Simulation summary

Within HSE06, Al3P2Sb in P3m1 is found to have a calculated band gap of 0.8 eV.
ordered Sn0.5Ge0.5S0.5Se0.5 in Pmc21 ((001) biaxial strain, ε = -2%) was studied in HSE06@PBE, where its calculated band gap equals 0.7 eV.
2H-CuAlO2 in P63/mmc was studied in HSE06, where its calculated band gap equals 3.7 eV.
Within HSE06@PBE, 3R-gallium monoselenide is found to have a calculated band gap of 1.4 eV. When it is measured, the band gap is 2.0 eV.
HfMo2CN2 in P3m1 (at 2 GPa) was studied in PBE, where its calculated band gap equals 0.0 eV.
rock-salt yttrium(III) nitride (+1.6% strain along the [110] axis, no transverse cell relaxation) was studied in r2SCAN, where its calculated band gap equals 0.6 eV. In experiments on unstrained YN (Fm-3m), the band gap is 1.5 eV.
Within HSE06, Ba4Y2ScInSe10 in Cm is found to have a calculated band gap of 2.4 eV.
Within GW (G0W0 from LDA), cubic perovskite barium metatitanate is found to have a calculated band gap of 3.1 eV. Measurements on it find a band gap of 3.41 eV (thermal gap from high-temperature equilibrium conductivity (above 600 C), conductivity minimum vs PO2).
Within HSE03, ordered W0.5Mo0.5S3 in Amm2 is found to have a calculated band gap of 0.0 eV.
BiSbSe2Te in R3m was studied in HSE06, where its calculated band gap equals 0.7 eV. In the lab, BiSbSe2Te (alloy, R-3m) shows a band gap of 0.26 eV (5 K, onset of infrared transmittance).
Within r2SCAN, MgPb4S3Se2 in Cm (under +1.5% shear between [001] and [010]) is found to have a calculated band gap of 0.9 eV.
Li2CoTiO4 in P1 (P1 order) was studied in HSE06 (remark: not the ground state), where its calculated band gap equals 2.8 eV.
Within LDA, ordered VS1.5Te0.5 in Imm2 is found to have a calculated band gap of 0.0 eV.
beta-trisilicon tetranitride was studied in r²SCAN+rVV10, where its calculated band gap equals 4.9 eV. In the lab, Si3N4 (amorphous) shows a band gap of 5.0 eV (approximate value).
AlB3N4 in Pmm2 was studied in PBE+D4, where its calculated band gap equals 2.6 eV.
ordered Sn0.5Si0.5O2 in Cmmm (using the TiSiO4 cell parameters) was studied in GW (G0W0 from PBE), where its calculated band gap equals 5.5 eV.
Within HSE06, tungsten(IV) sulfide in P63/mmc (+4.5% [1-100] uniaxial strain) is found to have a calculated band gap of 1.3 eV. When unstrained WS2 (P63/mmc) is measured, the band gap is 1.4 eV (bulk, indirect).
Within LDA, Hf3ZrC3N in Pmmm is found to have a calculated band gap of 0.0 eV.
Within HSE06, Cd6SnSe7 in I4/mmm is found to have a calculated band gap of 0.0 eV.
hawleyite (cadmium monosulfide) (+3% [001] uniaxial strain) was studied in B3LYP, where its calculated band gap equals 2.3 eV. Experiment gives unstrained CdS (sphalerite, F-43m) a band gap of 2.4 eV.
Within WC, ordered Sn0.5Ge0.5 in Pmna ((001) biaxial strain, ε = +0.5%) is found to have a calculated band gap of 0.0 eV.
Within GW (G0W0 from PBE), cubic perovskite barium zirconium oxide is found to have a calculated band gap of 4.5 eV. Experiment gives BaZrO3 (Pm-3m) a band gap of 5.3 eV (cubic perovskite).
Within PBEsol, beta-InGaO3 is found to have a calculated band gap of 1.2 eV. Measurements on it find a band gap of 3.3 eV (β-Ga2O3 type, approximate).
ordered Sc0.5Al0.5N in P3m1 was studied in mBJ, where its calculated band gap equals 4.1 eV.
Within HSE06@PBE, ordered Sn0.75Ge0.25O2 in Immm is found to have a calculated band gap of 2.3 eV.
Within PBEsol, TaVS5 in I4mm (at 3 GPa) is found to have a calculated band gap of 0.0 eV.
Within HSE06, cubic SrTiO3 in Pm-3m (-2% uniaxial strain along [110]) is found to have a calculated band gap of 3.3 eV. As measured, unstrained SrTiO3 (perovskite, Pm-3m) has a band gap of 3.3 eV.
WZ gallium monoarsenide was studied in HSE06, where its calculated band gap equals 0.9 eV. In experiments on GaAs (F-43m), the band gap is 1.42 eV (298 K, direct).
Within PBE0@PBE, a nanosheet of BiSbSe3 (+0.75% in-plane biaxial strain) is found to have a calculated band gap of 1.7 eV.
Within r²SCAN+D3(BJ), 1T-SnSSe (P3m1 site ordering, fraction of unlike pairs = 50%) is found to have a calculated band gap of 1.0 eV. Experimentally, SnSSe (alloy, P-3m1) has a band gap of 1.59 eV (nanostructure, diffuse reflectance).
Within HSE06, a nanosheet of BiSbS3 is found to have a calculated band gap of 1.4 eV.
Within LDA, AgInSe2 in I41/amd is found to have a calculated band gap of 0.0 eV. As measured, AgInSe2 (chalcopyrite, I-42d) has a band gap of 1.24 eV.